Simulation summary

We ran DFT (PBEsol) on orthorhombic GeSeTe (I2_12_12_1) and found that its lowest photon energy hν with α ≥ 10 μm⁻¹ is 1.414 eV, its 589 nm reflectivity is 37.30 %, its index of refraction n for 589 nm light is 3.119, its Im(ñ) at 589 nm is 1.712, its index of refraction n for 193 nm light is 1.409 and its Im(ñ) at 193 nm is 1.938.
We ran OFR2 on monoclinic SnMg3STe3 (Cm) and found that its lowest photon energy hν with α ≥ 10 μm⁻¹ is 1.666 eV, its 589 nm reflectivity is 38.33 %, its index of refraction n for 589 nm light is 3.744, its Im(ñ) at 589 nm is 1.333, its index of refraction n for 193 nm light is 1.518 and its Im(ñ) at 193 nm is 2.390.
When CsRb3Li2Sb2 (Pm) is calculated with DFT (PBEsol), the lowest photon energy hν with α ≥ 10 μm⁻¹ is 1.755 eV, the 589 nm reflectivity is 40.43 %, the index of refraction n for 589 nm light is 3.748, the Im(ñ) at 589 nm is 1.620, the index of refraction n for 193 nm light is 0.958 and the Im(ñ) at 193 nm is 0.968.
When tetragonal VNbLu2O8 (I-4m2) is calculated with DFT (r2SCAN), the lowest photon energy hν with α ≥ 10 μm⁻¹ is 4.131 eV, the 589 nm reflectivity is 13.88 %, the index of refraction n for 589 nm light is 2.187, the Im(ñ) at 589 nm is 0.000, the index of refraction n for 193 nm light is 2.314 and the Im(ñ) at 193 nm is 1.045.
We ran DFT (r2SCAN) on orthorhombic silicon monophosphide (SiP) (Pnnm) and found that its lowest photon energy hν with α ≥ 10 μm⁻¹ is 1.931 eV, its 589 nm reflectivity is 39.24 %, its index of refraction n for 589 nm light is 4.190, its Im(ñ) at 589 nm is 0.806, its index of refraction n for 193 nm light is 1.538 and its Im(ñ) at 193 nm is 2.741.
We ran hybrid DFT (HSE06) on monoclinic Bi4SiGeO10 (Cm) and found that its lowest photon energy hν with α ≥ 10 μm⁻¹ is 5.276 eV, its 589 nm reflectivity is 13.39 %, its index of refraction n for 589 nm light is 2.154, its Im(ñ) at 589 nm is 0.000, its index of refraction n for 193 nm light is 2.609 and its Im(ñ) at 193 nm is 1.266.
When Te_Mo (site 1 of 2) in beta-magnesium molybdate (C2/m) (1 in 4) is calculated with DFT (r2SCAN), the lowest photon energy hν with α ≥ 10 μm⁻¹ is 4.408 eV, the 589 nm reflectivity is 11.79 %, the index of refraction n for 589 nm light is 2.046, the Im(ñ) at 589 nm is 0.000, the index of refraction n for 193 nm light is 1.887 and the Im(ñ) at 193 nm is 0.594.
When monoclinic InAl2GaMg2O8 (Cm) is calculated with DFT (r2SCAN), the lowest photon energy hν with α ≥ 10 μm⁻¹ is 4.879 eV, the 589 nm reflectivity is 8.563 %, the index of refraction n for 589 nm light is 1.827, the Im(ñ) at 589 nm is 0.000, the index of refraction n for 193 nm light is 1.998 and the Im(ñ) at 193 nm is 0.267.
We ran DFT-LDA on orthorhombic CdCu2GeSe2S2 (Fmm2) and found that its lowest photon energy hν with α ≥ 10 μm⁻¹ is 1.298 eV, its 589 nm reflectivity is 27.46 %, its index of refraction n for 589 nm light is 2.868, its Im(ñ) at 589 nm is 0.924, its index of refraction n for 193 nm light is 2.022 and its Im(ñ) at 193 nm is 1.959.
We ran hybrid DFT (HSE06) on orthorhombic HfZn2O4 (Pbam) and found that its lowest photon energy hν with α ≥ 10 μm⁻¹ is 5.620 eV, its 589 nm reflectivity is 10.67 %, its index of refraction n for 589 nm light is 1.970, its Im(ñ) at 589 nm is 0.000, its index of refraction n for 193 nm light is 2.451 and its Im(ñ) at 193 nm is 0.272.
When monoclinic ScSbO4 (P2_1/c) is calculated with M06-HF, the lowest photon energy hν with α ≥ 10 μm⁻¹ is 12.81 eV, the 589 nm reflectivity is 5.482 %, the index of refraction n for 589 nm light is 1.611, the Im(ñ) at 589 nm is 0.000, the index of refraction n for 193 nm light is 1.672 and the Im(ñ) at 193 nm is 0.000.
When monoclinic Se2O (C2) is calculated with M06-2X, the lowest photon energy hν with α ≥ 10 μm⁻¹ is 5.148 eV, the 589 nm reflectivity is 21.03 %, the Im(ñ) at 589 nm is 0.000, the index of refraction n for 193 nm light is 3.430 and the Im(ñ) at 193 nm is 2.199.
We ran optB86b-vdW on monoclinic SnMg3STeSe2 (Cm) and found that its lowest photon energy hν with α ≥ 10 μm⁻¹ is 1.877 eV, its 589 nm reflectivity is 41.14 %, its index of refraction n for 589 nm light is 4.236, its Im(ñ) at 589 nm is 1.171, its index of refraction n for 193 nm light is 1.817 and its Im(ñ) at 193 nm is 2.216.
When GaAlInN3 (Cc) is calculated with DFT (PBEsol), the lowest photon energy hν with α ≥ 10 μm⁻¹ is 2.951 eV, the 589 nm reflectivity is 20.52 %, the index of refraction n for 589 nm light is 2.627, the Im(ñ) at 589 nm is 0.255, the index of refraction n for 193 nm light is 2.472 and the Im(ñ) at 193 nm is 1.409.
We ran hybrid DFT (HSE06) on KTl2AgH4 (Imm2) and found that its lowest photon energy hν with α ≥ 10 μm⁻¹ is 2.768 eV, its 589 nm reflectivity is 23.62 %, its Im(ñ) at 589 nm is 0.050, its index of refraction n for 193 nm light is 1.179 and its Im(ñ) at 193 nm is 1.429.
We ran DFT (r2SCAN) on Hg2Be3Se3Te2 (Cm) and found that its lowest photon energy hν with α ≥ 10 μm⁻¹ is 2.269 eV, its 589 nm reflectivity is 29.71 %, its index of refraction n for 589 nm light is 3.368, its Im(ñ) at 589 nm is 0.295, its index of refraction n for 193 nm light is 2.148 and its Im(ñ) at 193 nm is 2.322.
When monoclinic Al2AsN (Cm) is calculated with TPSS, the lowest photon energy hν with α ≥ 10 μm⁻¹ is 2.665 eV, the 589 nm reflectivity is 30.29 %, the index of refraction n for 589 nm light is 3.446, the Im(ñ) at 589 nm is 0.092, the index of refraction n for 193 nm light is 1.948 and the Im(ñ) at 193 nm is 2.145.
When monoclinic Zr4CaSr3O12 (Pm) is calculated with DFT (r2SCAN), the lowest photon energy hν with α ≥ 10 μm⁻¹ is 4.827 eV, the 589 nm reflectivity is 12.75 %, the index of refraction n for 589 nm light is 2.111, the Im(ñ) at 589 nm is 0.000, the index of refraction n for 193 nm light is 2.470 and the Im(ñ) at 193 nm is 1.080.
When monoclinic ReLaNa2N4 (C2) is calculated with r²SCAN0, the lowest photon energy hν with α ≥ 10 μm⁻¹ is 3.958 eV, the 589 nm reflectivity is 16.55 %, the index of refraction n for 589 nm light is 2.372, the Im(ñ) at 589 nm is 0.000, the index of refraction n for 193 nm light is 2.038 and the Im(ñ) at 193 nm is 1.102.
We ran SOGGA11 on tetragonal CaMgTe2Mo2O12 (P-4) and found that its lowest photon energy hν with α ≥ 10 μm⁻¹ is 3.285 eV, its 589 nm reflectivity is 16.14 %, its index of refraction n for 589 nm light is 2.343, its Im(ñ) at 589 nm is 0.000, its index of refraction n for 193 nm light is 2.404 and its Im(ñ) at 193 nm is 1.005.
We ran DFT (r2SCAN) on Ca6Sn2NF (Fm-3m) and found that its lowest photon energy hν with α ≥ 10 μm⁻¹ is 1.188 eV, its 589 nm reflectivity is 36.75 %, its index of refraction n for 589 nm light is 3.511, its Im(ñ) at 589 nm is 1.362, its index of refraction n for 193 nm light is 0.886 and its Im(ñ) at 193 nm is 1.691.
We ran DFT (r2SCAN) on monoclinic Sn3Mg2GeO6 (Cm) and found that its lowest photon energy hν with α ≥ 10 μm⁻¹ is 2.718 eV, its 589 nm reflectivity is 18.57 %, its index of refraction n for 589 nm light is 2.514, its Im(ñ) at 589 nm is 0.000, its index of refraction n for 193 nm light is 1.739 and its Im(ñ) at 193 nm is 1.182.
We ran DFT (r2SCAN) on In2Ga3BAs6 (Pm) and found that its lowest photon energy hν with α ≥ 10 μm⁻¹ is 1.899 eV, its 589 nm reflectivity is 38.36 %, its index of refraction n for 589 nm light is 4.103, its Im(ñ) at 589 nm is 0.766, its index of refraction n for 193 nm light is 1.359 and its Im(ñ) at 193 nm is 2.607.
When monoclinic NbMg4SbAs6 (Cm) is calculated with HLE17, the lowest photon energy hν with α ≥ 10 μm⁻¹ is 1.514 eV, the 589 nm reflectivity is 33.23 %, the index of refraction n for 589 nm light is 3.047, the Im(ñ) at 589 nm is 1.369, the index of refraction n for 193 nm light is 1.683 and the Im(ñ) at 193 nm is 1.788.
We ran hybrid DFT (HSE06) on tetragonal Ca4GeTe5 (I4/mmm) (remark: doubtful: the k-mesh, or the interpolation on it, may be too coarse) and found that its lowest photon energy hν with α ≥ 10 μm⁻¹ is 2.015 eV, its 589 nm reflectivity is 47.84 %, its index of refraction n for 589 nm light is 5.026 and its Im(ñ) at 589 nm is 1.493.
When monoclinic Ga2Cu2TeS3 (C2) is calculated with hybrid DFT (HSE06), the lowest photon energy hν with α ≥ 10 μm⁻¹ is 2.821 eV, the 589 nm reflectivity is 25.69 %, the index of refraction n for 589 nm light is 3.045, the Im(ñ) at 589 nm is 0.170, the index of refraction n for 193 nm light is 2.645 and the Im(ñ) at 193 nm is 1.785.
We ran optB88-vdW on NaSbS2 (C2/m) and found that its lowest photon energy hν with α ≥ 10 μm⁻¹ is 2.196 eV, its 589 nm reflectivity is 38.10 %, its index of refraction n for 589 nm light is 4.183, its Im(ñ) at 589 nm is 0.409, its index of refraction n for 193 nm light is 0.662 and its Im(ñ) at 193 nm is 1.340.
We ran GW (G₀W₀@r²SCAN) on InGa4Sb5 (Imm2) and found that its lowest photon energy hν with α ≥ 10 μm⁻¹ is 1.973 eV, its 589 nm reflectivity is 42.71 %, its index of refraction n for 193 nm light is 0.987 and its Im(ñ) at 193 nm is 2.586.
When monoclinic Cd4S3Se (Cm) is calculated with TM, the lowest photon energy hν with α ≥ 10 μm⁻¹ is 2.702 eV, the 589 nm reflectivity is 21.10 %, the index of refraction n for 589 nm light is 2.664, the Im(ñ) at 589 nm is 0.284, the index of refraction n for 193 nm light is 2.081 and the Im(ñ) at 193 nm is 1.648. When CdSe0.25S0.75 (alloy, P63mc) is measured, the refractive index is 2.32 (film, transmission).
When Cd2Nb2O7 (C2/m) is calculated with DFT (PBEsol), the lowest photon energy hν with α ≥ 10 μm⁻¹ is 3.584 eV, the 589 nm reflectivity is 13.72 %, the index of refraction n for 589 nm light is 2.177, the Im(ñ) at 589 nm is 0.000, the index of refraction n for 193 nm light is 2.341 and the Im(ñ) at 193 nm is 0.894.
We ran DFT (PBEsol) on trigonal AlRaSiH (P3m1) and found that its lowest photon energy hν with α ≥ 10 μm⁻¹ is 1.270 eV, its 589 nm reflectivity is 50.19 %, its index of refraction n for 589 nm light is 4.947, its Im(ñ) at 589 nm is 2.089, its index of refraction n for 193 nm light is 1.138 and its Im(ñ) at 193 nm is 1.943.
We ran DFT (r2SCAN) on orthorhombic silver tetrathioarsenate (Ag3AsS4) (Pmn2_1) and found that its lowest photon energy hν with α ≥ 10 μm⁻¹ is 1.976 eV, its 589 nm reflectivity is 26.64 %, its index of refraction n for 589 nm light is 3.005, its Im(ñ) at 589 nm is 0.587, its index of refraction n for 193 nm light is 2.163 and its Im(ñ) at 193 nm is 1.180.